Simulation summary

K2SiN2 (Ibam, No. 72) | r2SCAN shifted to the HSE06 gap | real part of the refractive index for E ∥ a at 589 nm 1.92 | refractive index n along [010] at λ = 589 nm 1.87 | refractive index along the c axis at 589 nm 1.94
8H-barium manganite (P63/mmc, No. 194) | r2SCAN+U shifted to the HSE06 gap | no(589 nm) 2.28 | refractive index along the c axis at 589 nm 2.48
Ag5Br2F5 (P-1, No. 2) | r2SCAN shifted to the HSE06 gap | n (λ = 589 nm, E at 41° to b) 0.89 | n (λ = 589 nm, E at 30° to c) 0.93 | refractive index at 589 nm in a direction 46° from the a axis 1.87
distrontium cerate (Pbam, No. 55) | r2SCAN shifted to the HSE06 gap | real part of the refractive index for E ∥ a at 589 nm 1.94 | refractive index n along [010] at λ = 589 nm 1.99 | refractive index along the c axis at 589 nm 1.99
anti-Ruddlesden-Popper Sr4Sb2O | r2SCAN+rVV10 shifted to the HSE06 gap | no(589 nm) 3.18 | refractive index along the c axis at 589 nm 3.07
Sr2DyNbO6 (P21/c) | r2SCAN shifted to the HSE06 gap | refractive index n for 589 nm light polarised almost normal to the a–b plane 2.05 | refractive index n along [010] at λ = 589 nm 2.05 | refractive index at 589 nm in a direction 9° from the a axis 2.06
MgNpBr6 (C2/m) | r2SCAN+rVV10 shifted to the HSE06 gap | refractive index n along [010] at λ = 589 nm 1.96 | n (λ = 589 nm, E at 52° to c) 2.03 | refractive index at 589 nm in a direction 34° from the a axis 2.06
titanium trichloride (C2/m, No. 12) | r2SCAN+U+rVV10 shifted to the HSE06 gap | n (λ = 589 nm, E at 42° to c) 1.91 | refractive index n along [010] at λ = 589 nm 1.98 | refractive index at 589 nm in a direction 24° from the a axis 2.10 [observed: TiCl3 (P63/mcm): refractive index 1.85 (at 700 nm, optical interference during film growth)]